- ZnO (I4cm), Ga substituting for Zn, 1 in 16: r2SCAN a-axis length 6.392 angstrom, unit cell dimension c 5.211 angstrom, average distance from the dopant site to its 4 nearest neighbors 1.878 angstrom, relative change in volume per atom 0.549 %
- TaCu3Zn2 (P4/mmm), Sn substituting for Ta, 1 in 4: r2SCAN a-axis length 2.865 angstrom, unit cell dimension c 9.749 angstrom, average distance from the dopant site to its 12 nearest neighbors 2.812 angstrom, relative change in volume per atom 0.980 %
- FeCo2Ni (R3m), Ga substituting for Ni, 25% Ga: PBEsol a-axis length 2.465 angstrom, unit cell dimension c 24.43 angstrom, average distance from the dopant site to its 12 nearest neighbors 2.496 angstrom, relative change in volume per atom 1.135 %
- Cd₄SnSe₅ (C2/m, No. 12): r2SCAN a-axis length 7.047 angstrom, b-axis length 4.068 angstrom, unit cell dimension c 16.75 angstrom
- Ge2Si7C (Imm2), Sn substituting for Ge (next to 2 C and 2 Si), 10% Sn: r2SCAN a-axis length 3.727 angstrom, b-axis length 3.766 angstrom, unit cell dimension c 26.60 angstrom, average distance from the dopant site to its 4 nearest neighbors 2.421 angstrom, relative change in volume per atom 0.906 %
- V2WMoSi8 (P2/m), Sn substituting for Si (next to 1 Mo, 5 Si, 2 V and 2 W), 1 in 16: r2SCAN a-axis length 6.371 angstrom, b-axis length 3.202 angstrom, unit cell dimension c 8.500 angstrom, average distance from the dopant site to its 10 nearest neighbors 2.703 angstrom, relative change in volume per atom 3.090 %
- TlO4Br (Pnma), Cd substituting for Tl, 1 in 4: r2SCAN a-axis length 9.052 angstrom, b-axis length 5.785 angstrom, unit cell dimension c 7.751 angstrom, average distance from the dopant site to its 10 nearest neighbors 2.841 angstrom, relative change in volume per atom -4.301 %
- 2H-silicon carbide (P6₃mc, No. 186), rhenium on the silicon site (ReSi), on 1 of 36 sublattice sites: r2SCAN a-axis length 3.086 angstrom, unit cell dimension c 5.058 angstrom, average distance from the dopant site to its 4 nearest neighbors 2.006 angstrom, relative change in volume per atom 0.892 %
- PrAlO3 (Pm-3m): PBEsol a-axis length 3.730 angstrom, calculated density 6.908 g/cm^3, average nearest-neighbour interatomic distance 2.020 angstrom, avg. distance from Al to its 6 NNs 1.865 angstrom
- Pd₃Se₂ (Cmcm, No. 63), sulfur on the selenium site (SSe) (8-fold site), on 1 of 12 sublattice sites: r2SCAN a-axis length 3.565 angstrom, b-axis length 12.30 angstrom, unit cell dimension c 7.804 angstrom, average distance from the dopant site to its 8 nearest neighbors 2.665 angstrom, relative change in volume per atom -0.758 %
- Ta₂TiC₃ (P-3m1, No. 164), silicon on the carbon site (SiC) (site 4 of 4), on 1 of 24 sublattice sites: r2SCAN a-axis length 3.151 angstrom, unit cell dimension c 15.42 angstrom, average distance from the dopant site to its 6 nearest neighbors 2.403 angstrom, relative change in volume per atom 2.177 %
- Sr₂CuSi₂O₇ (P-42₁m, No. 113), nitrogen on the oxygen site (NO) (site 1 of 3), N doping level: 7.14%: HSE06 a-axis length 8.142 angstrom, unit cell dimension c 5.122 angstrom, average distance from the dopant site to its 2 nearest neighbors 1.731 angstrom, relative change in volume per atom 1.361 %
- palmierite-type Ba₃Nb₂O₈ (R-3m, No. 166): HSE06 a-axis length 6.096 angstrom, unit cell dimension c 21.20 angstrom [measured: a = 6.048, c = 21.289 Å (diffraction)]
- Y₅AgIn₄ (P4/mmm, No. 123): r2SCAN a-axis length 3.585 angstrom, unit cell dimension c 20.19 angstrom, calculated density 6.474 g/cm^3, average nearest-neighbour interatomic distance 3.224 angstrom, minimum nearest-neighbour distance 3.123 angstrom
- SnGe11 (Pmm2): r2SCAN a-axis length 4.064 angstrom, b-axis length 12.21 angstrom, unit cell dimension c 5.751 angstrom
- NaHClBr (Cm, No. 8): r2SCAN a-axis length 7.569 angstrom, b-axis length 4.386 angstrom, unit cell dimension c 6.660 angstrom, calculated density 2.263 g/cm^3, average nearest-neighbour interatomic distance 1.900 angstrom, β (conventional cell) 112.3 °